## ZnCr2O4 in Fd-3m, -1.2% biaxial strain in the (001) plane
PBEsol results
remark: not the ground state
volume: 10.1 Å³/atom
measured: unstrained ZnCr2O4 (Fd-3m): volume = 10.32 Å³/atom (298 K, diffraction)